Computed values

HSE06 gives BeCu2SnSe4 [I-4] an atomic volume of 21.7 Å^3/atom.

HISS predicts that tetragonal PtPd2V [P4/mmm, #123] ((100) in-plane biaxial strain of -0.8%) has an atomic volume of 14.7 Å^3/atom.

MACE-MPA-0 (machine-learned potential) predicts that FeB2 [R-3m] has an atomic volume of 7.4 Å^3/atom. In experiments on FeB2 (P6/mmm), the volume is 8.12 Å³/atom (diffraction).

r²SCAN+SOC predicts that rhombohedral Rh5Mg [R32, #155] ((0001) in-plane biaxial strain of +2.4%) has an atomic volume of 14.4 Å^3/atom.

PBEsol gives rhombohedral Mo2N [R-3m, #166] an atomic volume of 11.7 Å^3/atom. In the lab, Mo2N (I41/amd) shows a volume of 11.76 Å³/atom (diffraction).

r²SCAN+D3(BJ) gives rhombohedral ZnCaAsCl [R-3m, #166] an atomic volume of 22.9 Å^3/atom.

LDA gives tetragonal Ir2Nb2Sr [I4/mmm, #139] an atomic volume of 20.4 Å^3/atom.

SevenNet-0 (machine-learned potential) gives monoclinic SnNi10Ge [C2/m, #12] an atomic volume of 11.7 Å^3/atom.

HISS predicts that tetragonal TiZrSi [I4/mmm, #139] has an atomic volume of 17.3 Å^3/atom.

r²SCAN+D3(BJ) gives monoclinic CdSb2S4 [C2/m, #12] an atomic volume of 24.5 Å^3/atom.

HSE06 predicts that rhombohedral In2YCsCl6 [R3, #146] has an atomic volume of 37.6 Å^3/atom.

SevenNet-0+D3(BJ) (machine-learned potential) gives trigonal ZnCdMg4O6 [P-3m1, #164] an atomic volume of 10.1 Å^3/atom.